Simulation summary

Calculations on Sc2BiS(11-20) surface in R-3m (3.8 Å thin film) with PBEsol yield a density of states within about 0.2 eV of the Fermi level of 0.703 states/eV per atom.
Calculations on SrZnRhSn2(100) surface in P4/nmm (4.6 Å thin film) with PBEsol (remark: doubtful) yield a density of states within about 0.2 eV of the Fermi level of 0.529 states/eV per atom.
With PBEsol, we obtain for a (010)-cut slab of TiNi5 (approximately 10 Å thick, with Pd on the outermost Ni sites) a density of states within about 0.2 eV of the Fermi level of 0.793 states/eV per atom.
Calculations on PtCu6(10-11) surface in R-3m (6.9 Å thin film) with HSE06 yield a density of states within about 0.2 eV of the Fermi level of 0.241 states/eV per atom.
Calculations on V2ZnN(10-10) surface in P63/mmc (5.0 Å thin film) with AM05 yield a density of states within about 0.2 eV of the Fermi level of 0.900 states/eV per atom.
Calculations on Ti4Ru5Al in P4/mmm with r²SCAN yield a density of states within about 0.2 eV of the Fermi level of 0.249 states/eV per atom.
With r²SCAN, we obtain for the (110) surface of Nb4N5 in I4/m (9.7 Å film) a density of states within about 0.2 eV of the Fermi level of 0.205 states/eV per atom.
With vdW-DF3-opt1, we obtain for ZnAl3(010) surface in C2/m (4.2 Å thin film) a density of states within about 0.2 eV of the Fermi level of 0.434 states/eV per atom.
With PBEsol, we obtain for a (100)-cut slab of Pt2Pd3Zn2 (~13 Å thick, indexed on the ordered crystal's axes, outermost Pd replaced by Au) a density of states within about 0.2 eV of the Fermi level of 0.563 states/eV per atom.
Calculations on LiSnS2 in R-3m with r²SCAN+SOC yield a density of states within about 0.2 eV of the Fermi level of 0.354 states/eV per atom and a mean Fermi velocity of 4.913 10⁵ m/s.
Calculations on a (10-10) film of Ti3In3Al2 (about 13 Å thick (on the ordered crystal's own axes), with Rh for the outermost Al) with PBEsol (remark: doubtful: the average over energy may be far from the value at the Fermi level itself, and can even change the other way) yield a density of states within about 0.2 eV of the Fermi level of 0.808 states/eV per atom.
Calculations on Hf2Ti4In2C(101) surface in I4/mmm (4.9 Å thin film) with vdW-DF3-opt2 yield a density of states within about 0.2 eV of the Fermi level of 1.466 states/eV per atom.
Calculations on the (110) surface of ScZrRuGa in P4mm (9.2 Å film) with HSE06 yield a density of states within about 0.2 eV of the Fermi level of 0.548 states/eV per atom.
With LDA, we obtain for the (100) surface of Nb4Ru5Ni in C2/m (13.4 Å film) a density of states within about 0.2 eV of the Fermi level of 0.775 states/eV per atom.
Calculations on Ti2AgAl3(11-20) surface in P3m1 (8.7 Å thin film) with PBEsol yield a density of states within about 0.2 eV of the Fermi level of 0.817 states/eV per atom.
Calculations on Ti3Ru in P4/mmm with HSE03 yield a density of states within about 0.2 eV of the Fermi level of 0.949 states/eV per atom and a mean Fermi velocity of 3.274 10⁵ m/s.
With HSE06, we obtain for CaCu2Zn2(100) surface in I4/mmm (8.2 Å thin film) a density of states within about 0.2 eV of the Fermi level of 0.349 states/eV per atom.
With r²SCAN, we obtain for Ti2VSi2Ge in Cmmm a density of states within about 0.2 eV of the Fermi level of 0.564 states/eV per atom.
Calculations on Nb3WMo2(001) surface in Imma (13.6 Å thin film) with PBEsol yield a density of states within about 0.2 eV of the Fermi level of 0.850 states/eV per atom.
With r²SCAN, we obtain for Ti3Sn(100) surface in I4/mmm (8.0 Å thin film) a density of states within about 0.2 eV of the Fermi level of 1.052 states/eV per atom.
With PBEsol, we obtain for the (110) surface of Mn3Co in Fm-3m (4.0 Å film) (remark: doubtful) a density of states within about 0.2 eV of the Fermi level of 1.229 states/eV per atom, a spin polarisation near the Fermi level of 3.50 % and a largest spin moment on one atom of 2.989 μB.
With HSE06, we obtain for the (110) surface of Zr4NbPd3 in P4/mmm (7.2 Å film) a density of states within about 0.2 eV of the Fermi level of 0.981 states/eV per atom.
In the lab, Co (P63/mmc) shows an ordered moment of 1.71 μB (powder, for Co). With WC, we obtain for Co (cobalt) in P6/mmm a density of states within about 0.2 eV of the Fermi level of 0.729 states/eV per atom, a mean Fermi velocity of 3.497 10⁵ m/s, a spin polarisation near the Fermi level of -50.17 % and a largest spin moment on one atom of 1.697 μB.
Calculations on MgSc4PdCu2(11-20) surface in R-3m (9.3 Å thin film) with HSE06 yield a density of states within about 0.2 eV of the Fermi level of 0.676 states/eV per atom.
Calculations on the (001) surface of CuTeSe in P213 (9.4 Å film) with r²SCAN yield a density of states within about 0.2 eV of the Fermi level of 0.682 states/eV per atom.
Calculations on CuAu-type LiBi(110) surface (16.5 Å thin film) with r²SCAN+SOC yield a density of states within about 0.2 eV of the Fermi level of 0.292 states/eV per atom.
Calculations on CoCu3Al5 in I-4m2 with r²SCAN yield a density of states within about 0.2 eV of the Fermi level of 0.379 states/eV per atom, a spin polarisation near the Fermi level of -14.89 % and a largest spin moment on one atom of 1.846 μB.
With HSE06, we obtain for Ir3Co4Pt in P4mm a density of states within about 0.2 eV of the Fermi level of 0.491 states/eV per atom, a spin polarisation near the Fermi level of -43.85 % and a largest spin moment on one atom of 2.418 μB.
With PBEsol, we obtain for a (001) slab of PuSi (plutonium monosilicide) in Pnma (5.6 Å thin film) a density of states within about 0.2 eV of the Fermi level of 3.240 states/eV per atom and a spin polarisation near the Fermi level of 93.72 %.
Calculations on eta-Ti3N2(11-20) surface (6.0 Å thin film) with LDA yield a density of states within about 0.2 eV of the Fermi level of 0.789 states/eV per atom.
With PBEsol, we obtain for Ti2NiAs(010) surface in P21/m (3.6 Å thin film) a density of states within about 0.2 eV of the Fermi level of 1.331 states/eV per atom.
With r²SCAN, we obtain for PdAg5(100) surface in Cmmm (8.1 Å thin film) a density of states within about 0.2 eV of the Fermi level of 0.256 states/eV per atom.